Simulation summary

[PBE] Ba₂SrHf₃O₉ (space group No. 65) (remark: doubtful): heat of formation = -3.31 eV per atom
[PBE+D3(BJ)] AgAu₃S₂ (space group No. 12) (remark: doubtful: it includes the strain energy of another functional's geometry): heat of formation = 0.15 eV per atom
[PET-OMat-S (machine-learned potential)] BaCuSnTe4 (space group I-4): heat of formation = -0.52 eV per atom
[MACE-MPA-0+D3(BJ) (machine-learned potential)] LiOH (space group No. 63): heat of formation = -1.67 eV per atom; vs experiment: LiOH (P4/nmm): formation enthalpy -487.4 kJ/mol, or -1.684 eV/atom (powder, 298.15 K, solution calorimetry in water)
[PBE+U] EuLa₃Pt₂Al₁₄ (space group No. 44): heat of formation = -0.60 eV per atom
[MACE-MPA-0 (machine-learned potential)] Sr₂HfPbO₆ (space group No. 83): heat of formation = -2.68 eV per atom
[PET-OMat-S (machine-learned potential)] PdPt₃Ge₄ (space group No. 6): heat of formation = -0.47 eV per atom
[PET-OMat-S (machine-learned potential)] TaVC₂ (space group No. 187): heat of formation = -0.38 eV per atom
[MACE-MPA-0 (machine-learned potential)] Cs₃Sr (space group No. 221): heat of formation = 0.14 eV per atom
[TPSS] TiMoCSi (space group R3m) (remark: doubtful: it includes the strain energy of another functional's geometry): heat of formation = -0.46 eV per atom
[PET-OMAD-S (machine-learned potential)] W₂N (space group No. 141): heat of formation = -0.20 eV per atom; vs experiment: W2N (Fm-3m): formation enthalpy -0.246 eV/atom (298 K)
[LDA] SnCd₄SeTe₄ (space group No. 160): heat of formation = -0.28 eV per atom